crystal	space group	case	theory	remark	highest optical phonon frequency at Γ [1/cm]	measured
RbBe2F5	C2	+4.5% shear strain between [010] and [100]	r²SCAN	without LO-TO splitting	970	-
molybdenum(III) chloride (MoCl3)	#167	-	PBE0	not the ground state; without LO-TO splitting	335	-
TiV2Si2	#127	-	GGA-PBEsol	without LO-TO splitting	509	-
CsLiZnF6	#149	under +1.5% shear between [11-20] and [1-100]	GGA-PBEsol	without LO-TO splitting	464	-
Ti2CN4	#164	-	r²SCAN	without LO-TO splitting	2130	-
CsCl-type ruthenium monosilicide	#221	under +1.12% shear between [110] and [001]	r²SCAN	without LO-TO splitting	249	-
SrCaCdS3	#15	constrained to the SrCaMgS3 lattice	r²SCAN	without LO-TO splitting	301	-
L12 ZrIr3	Pm-3m	-	GGA-PBEsol	without LO-TO splitting	211	-
TiCoZn	#63	-	r²SCAN	without LO-TO splitting	305	-
VNbMoP3	#146	(0001) biaxial strain, ε = -1.6%	r²SCAN	without LO-TO splitting	418	-
Cs2RbRhF6	#148	-	r²SCAN	without LO-TO splitting	541	-
Zn3HgW2O8	P1	+1.2% uniaxial strain along [001]	r²SCAN	without LO-TO splitting	904	-
ordered MgS0.5Se0.5	#166	2.5 GPa	r²SCAN	without LO-TO splitting	362	-
NiAg3	#47	-	GGA-PBEsol	without LO-TO splitting	211	-
MgGa2GeN4	#121	-1% [001] uniaxial strain	r²SCAN	without LO-TO splitting	730	-
SrBa2PbTeSe3	Pm	-	optB88-vdW	without LO-TO splitting	145	-
ordered Cd0.2Zn0.8S0.2Se0.8	#160	-	r²SCAN	without LO-TO splitting	317	-
wurtzite cadmium(II) telluride	-	-	SevenNet-l3i5 (machine-learned potential)	without LO-TO splitting	133	CdTe (F-43m): highest zone-centre phonon = 141 cm⁻¹ (Raman scattering)
Y2ZnAl3	#194	-	HSE	without LO-TO splitting	361	-
YAlN2	#156	-	PET-OMAD-S (machine-learned potential)	without LO-TO splitting	700	-
Mg2LaAg	#216	-	r²SCAN	without LO-TO splitting	219	-
LaAgF4	#123	-	PET-MAD-S 1.6 (machine-learned potential)	without LO-TO splitting	364	-
ZrCoNiSi2	I-4m2	+1% uniaxial strain along [001]	GGA-PBEsol	without LO-TO splitting	495	-
alpha-elemental boron	-	(0001) biaxial strain, ε = +1.2%	r2SCAN+D4	without LO-TO splitting	1185	-